* tetragonal MgTl2SiSe4 (space group I-42m, No. 121), (001) in-plane biaxial strain of +1%: DFT (r2SCAN) calculated direct band gap 1.082 eV
* CO2 (space group Pna21): hybrid DFT (HSE06) calculated direct band gap 10.38 eV
* tetragonal SiBr4 (space group I-42m, No. 121), at 4 GPa: r2SCAN+D3(BJ) calculated direct band gap 4.437 eV
* rhombohedral SrClBr (space group R-3m, No. 166), constrained to the BaClBr lattice: hybrid DFT (HSE06) calculated direct band gap 5.643 eV
* rhombohedral Sb2S2Te (space group R3m, No. 160): LC-ωPBE calculated direct band gap 4.568 eV
* In2GaAlP4 (space group P3m1), at 6 GPa: DD-r2SCANH calculated direct band gap 1.920 eV
* cinnabar CdTe (space group P3121): DFT (PBEsol) (remark: doubtful: the gap is so narrow that the bands may be crossed or inverted) calculated direct band gap 0.154 eV; vs observed: CdTe (F-43m): band gap 1.44 eV
* trigonal ScAgS2 (space group P3m1, No. 156): DFT (PBEsol) calculated direct band gap 1.888 eV
* orthorhombic Mg3Zn2Se2Te3 (space group Imm2, No. 44), constrained to the Cd3Zn2Se2Te3 lattice: DFT-LDA calculated direct band gap 1.481 eV
* Sc5AlN6 (space group Pmmm): hybrid DFT (HSE06) calculated direct band gap 1.196 eV
* tetragonal NaLiSc2Te4 (space group I-4, No. 82): DFT (r2SCAN) calculated direct band gap 2.453 eV
* monoclinic Mg2SrWO6 (space group C2/m, No. 12): TASK calculated direct band gap 4.183 eV
* CN2OS2 (space group P212121), at 2 GPa: MVS calculated direct band gap 2.713 eV
* GaAlAs2 (space group P3m1), +0.5% biaxial strain in the (0001) plane: r2SCAN0 calculated direct band gap 2.397 eV
* rhombohedral MgZn4Se2Te3 (space group R3m, No. 160): RS-DDH+SOC calculated direct band gap 1.438 eV
* rhombohedral Zr2Pt2GeSi (space group R3m, No. 160): DFT-LDA calculated direct band gap 1.570 eV